PET-OMat-S (machine-learned potential) run on A15 V3Si (No. 223), at 4 GPa finished: lowest optical phonon at the zone centre (negative if imaginary) = 171.3 cm⁻¹
PET-OMAD-S (machine-learned potential) run on tetragonal ordered InAs0.5Sb0.5 (No. 115), on the lattice of In2PSb finished: lowest optical phonon at the zone centre (negative if imaginary) = 37.32 cm⁻¹
PBE run on trigonal ordered Ga0.5Al0.5N (No. 156) finished: lowest optical phonon at the zone centre (negative if imaginary) = 182.7 cm⁻¹, mean electronic relative permittivity = 5.158, long-wavelength refractive index (mean over directions) = 2.271, birefringence (extraordinary less ordinary index) = 0.038 [measured: Ga0.5Al0.5N (alloy, P63mc): electronic permittivity = 4.4 (film, in the basal plane, infrared ellipsometry)]
PBEsol run on trigonal Al3PAs2 (No. 156) finished: lowest optical phonon at the zone centre (negative if imaginary) = 65.14 cm⁻¹, mean electronic relative permittivity = 9.107
Stillinger-Weber (force field) run on monoclinic ordered Cd0.5Zn0.5Se0.75Te0.25 (No. 6) finished: lowest optical phonon at the zone centre (negative if imaginary) = 70.63 cm⁻¹
PET-OMat-S (machine-learned potential) run on orthorhombic Au3Cu3Sn2 (No. 38) finished: lowest optical phonon at the zone centre (negative if imaginary) = 21.43 cm⁻¹
PBE run on tetragonal ordered MgS0.4Se0.2Te0.4 (No. 119) finished: lowest optical phonon at the zone centre (negative if imaginary) = 41.06 cm⁻¹, mean electronic relative permittivity = 4.886, long-wavelength refractive index (mean over directions) = 2.210
PET-OMat-S (machine-learned potential) run on tetragonal HgBa2Ca2Pd3O8 (No. 123) finished: lowest optical phonon at the zone centre (negative if imaginary) = -103.4 cm⁻¹
PBEsol run on cubic Cs4SeS4 (No. 215), +1.5% biaxial strain in the (111) plane finished: lowest optical phonon at the zone centre (negative if imaginary) = 25.88 cm⁻¹, mean electronic relative permittivity = 4.343, long-wavelength refractive index (mean over directions) = 2.084
LDA run on Ge2P2Te, free-standing 2D crystal finished: lowest optical phonon at the zone centre (negative if imaginary) = 11.97 cm⁻¹
MACE-MPA-0 (machine-learned potential) run on monoclinic ordered SnSe0.25S0.25Te0.5 (No. 10) finished: lowest optical phonon at the zone centre (negative if imaginary) = -50.14 cm⁻¹
PBE run on tetragonal ordered HgSe0.5S0.5 (No. 115), -1.2% biaxial strain in the (100) plane finished: lowest optical phonon at the zone centre (negative if imaginary) = 17.80 cm⁻¹
PBE run on chalcopyrite BeSiN2, +2.4% uniaxial strain along [001] finished: lowest optical phonon at the zone centre (negative if imaginary) = 430.2 cm⁻¹, mean electronic relative permittivity = 4.599, long-wavelength refractive index (mean over directions) = 2.145, birefringence (extraordinary less ordinary index) = 0.021
PBEsol run on TaSbO5 (Pmmm) finished: lowest optical phonon at the zone centre (negative if imaginary) = -110.9 cm⁻¹, mean electronic relative permittivity = 5.005
EAM (force field) run on orthorhombic Mo3Ni2Al4 (No. 21) finished: lowest optical phonon at the zone centre (negative if imaginary) = 41.65 cm⁻¹
optB88-vdW run on MoP (P-6m2), +2.4% biaxial strain in the (0001) plane, other dimensions held finished: lowest optical phonon at the zone centre (negative if imaginary) = 346.4 cm⁻¹
rev-vdW-DF2 run on rhombohedral AlB2N3 (No. 167) finished: lowest optical phonon at the zone centre (negative if imaginary) = 12.25 cm⁻¹
rigid-ion Morse (force field) run on SnSiO4 (Cmmm) finished: lowest optical phonon at the zone centre (negative if imaginary) = -217.2 cm⁻¹
PBEsol run on TiSSe, sheet finished: lowest optical phonon at the zone centre (negative if imaginary) = 126.5 cm⁻¹
PBEsol run on NiAs-type TiAs, +0.8% biaxial strain in the (0001) plane finished: lowest optical phonon at the zone centre (negative if imaginary) = 189.7 cm⁻¹
r2SCAN run on trigonal ordered Al0.25Ga0.75N (No. 156), -2.25% uniaxial strain along [11-20] finished: lowest optical phonon at the zone centre (negative if imaginary) = 108.6 cm⁻¹
PET-OMat-S (machine-learned potential) run on Ag5AuSn2 (Amm2) finished: lowest optical phonon at the zone centre (negative if imaginary) = 47.90 cm⁻¹
SevenNet-0 (machine-learned potential) run on rhombohedral ordered In0.25Ga0.75P0.5Sb0.5 (No. 160) finished: lowest optical phonon at the zone centre (negative if imaginary) = 34.99 cm⁻¹
PET-MAD-S 1.6 (machine-learned potential) run on rhombohedral ordered Hg0.5Mg0.5Se0.5Te0.5 (No. 160) finished: lowest optical phonon at the zone centre (negative if imaginary) = 37.94 cm⁻¹
SevenNet-0 (machine-learned potential) run on ZrSSe, free-standing 2D crystal finished: lowest optical phonon at the zone centre (negative if imaginary) = 117.4 cm⁻¹
EAM (force field) run on hexagonal AgCuAl2 (No. 187), -1.5% biaxial strain in the (0001) plane, other dimensions held (remark: doubtful: it relaxed to a cell whose proportions differ from the given one's by over 8%) finished: lowest optical phonon at the zone centre (negative if imaginary) = 58.14 cm⁻¹
PET-OMat-S (machine-learned potential) run on HfH2 (Fm-3m), on the lattice of TiH2 finished: lowest optical phonon at the zone centre (negative if imaginary) = 1365 cm⁻¹
MACE-MPA-0+D3(BJ) (machine-learned potential) run on Lu2GaYO6 (P-6m2) finished: lowest optical phonon at the zone centre (negative if imaginary) = -89.99 cm⁻¹
Tersoff (force field) run on orthorhombic ordered Ge0.375Si0.625 (No. 25), +3% biaxial strain in the (001) plane finished: lowest optical phonon at the zone centre (negative if imaginary) = 115.2 cm⁻¹
PET-OMAD-S (machine-learned potential) run on monoclinic TiPtPd2Si4 (No. 6) finished: lowest optical phonon at the zone centre (negative if imaginary) = 77.49 cm⁻¹
PBE+D3 run on wurtzite CdSe finished: lowest optical phonon at the zone centre (negative if imaginary) = 25.37 cm⁻¹
GFN1-xTB (tight binding) run on orthorhombic PdCu7 (No. 25) finished: lowest optical phonon at the zone centre (negative if imaginary) = 45.93 cm⁻¹